Computed values

[r2SCAN+U] RbMoO(PO₄)Cl (P4/nmm, No. 129): OH adsorption free energy = 1.08 eV, η_OER = 1.01 V, free energy change from *OH to *O = 2.24 eV, absolute deviation of ΔG_O − ΔG_OH from 1.6 eV = 0.64 eV
[r²SCAN] W₃Ga (Pmma, No. 51): net magnetization = 0.00 μB per atom
[r2SCAN0] Er₈MnAl₇O₂₄ (P1̄, No. 2) (remark: 4f levels left out): theoretical bandgap = 4.36 eV
[r²SCAN] NaSr7Ir4Ta4O24 (P1): formation enthalpy = -2.60 eV per atom
[r2SCAN+U+rVV10] MnInGaS₄ (P3m1, No. 156): theoretical bandgap = 0.00 eV
[HSE] Sc₃AlO₆ (R3̄, No. 148): average volume per atom = 10.9 Å³ per atom
[r²SCAN] Cu₁₆Ta₃Nb₁₂WO₄₈(021) slab (C2, No. 5): γ_surf = 0.66 J m-2
[r²SCAN] Ti₂MnCo₃(112̄6) slab (R3̄m, No. 166): γ_surf = 2.50 J m-2
[r²SCAN] LaSmGaAlO6 (Pc): G = 105 GPa, modulus of elasticity in tension = 266 GPa
[r²SCAN] Nb₃₅WN₁₈ (Cm, No. 8): net magnetization = 0.00 μB per atom
[G0W0@r2SCAN, with spin-orbit coupling where it matters, at 300 K] TmAgSe₂ (Pnma, No. 62), start: r²SCAN, carriers: holes (remark: without spin-orbit coupling): G0W0 hole density-of-states effective mass = 1.50 m_e
[r²SCAN] Ag₈MnGa₇O₈SeS₇ (P1, No. 1): bulk elastic modulus = 36 GPa
[r²SCAN] MnSiTe₃ (P3̄1c, No. 163): net magnetization = 0.80 μB per atom
[HSE] β-TeO2 (Pbca), carriers: electrons: min[E_CB2(k) − E_CB1(k)] for k near the CBM (HSE06, up to 5 eV) = 0.48 eV
[r2SCANh] Cs3Cu6Ti2ReTe4Se8 (P1): formation enthalpy = -0.76 eV per atom
[r²SCAN] CaBi₂Se₄ (Imma, No. 74): average volume per atom = 29.8 Å³ per atom
[HSE] HfZrTeSe₃ (C2/m, No. 12): theoretical bandgap = 0.50 eV
[r²SCAN] Na₂Sb₂HTe₂O₁₂F (Imm2, No. 44): net magnetization = 0.00 μB per atom
[r2SCAN+rVV10] CdBe3Te4 (Pmn21): net magnetization = 0.00 μB per atom
[r²SCAN] PbGd₈O₁₃ (R3̄m, No. 166): max. atomic moment = 6.84 μB, saturation magnetisation μ_0M_s = 0.00 T, energetic preference for ferromagnetism over the lowest-lying alternative ordering = -5 meV per magnetic atom
[r2SCAN+rVV10] Sm₂SiO₄(SeO₄) (P1̄, No. 2) (remark: 4f moments left out): net magnetization = 0.00 μB per atom
[LAK] CaMg₃Be₄Si₈P₁₆ (P1, No. 1): net magnetization = 0.00 μB per atom
[GGA-PBEsol] TiTa₃Si₂(110) slab (Cmmm, No. 65): γ_surf = 2.70 J m-2
[DD-r2SCANH with spin-orbit coupling] Ge₉Se₂ (P3̄m1, No. 164): theoretical bandgap = 0.54 eV
[r²SCAN] Y3IrO (Cmcm), (010) surface: Ead (intact H₂, r2SCAN) = -0.10 eV
[r2SCAN+rVV10] Hg₂Ta₂O₇ (Fd3̄m, No. 227): volumetric mass density = 10.19 g/cc, decomposition energy (negative if stable) = -26 meV/atom, cohesive energy = 5.67 eV per atom
[r²SCAN] Si₂ON₂(100) slab (Aea2, No. 41): ionisation energy = 7.06 eV
[r2SCAN+rVV10] ZnInI₃ (Pmma, No. 51): average volume per atom = 36.6 Å³ per atom
[HSE] Ba3Pb2O7 (P42/mnm): theoretical Eg (direct) = 1.42 eV
[r²SCAN] Ir₈ZnAl₇ (Pm3̄m, No. 221): G = 141 GPa, modulus of elasticity in tension = 356 GPa
[r2SCAN+U] Ti₁₁IrO₂₄ (C2, No. 5) (remark: the magnetic order is undecided): net magnetization = 0.03 μB per atom
[HSE] pyrochlore Y₂Mn₂O₇: average volume per atom = 10.9 Å³ per atom [observed: volume = 11.03 Å³/atom (diffraction)]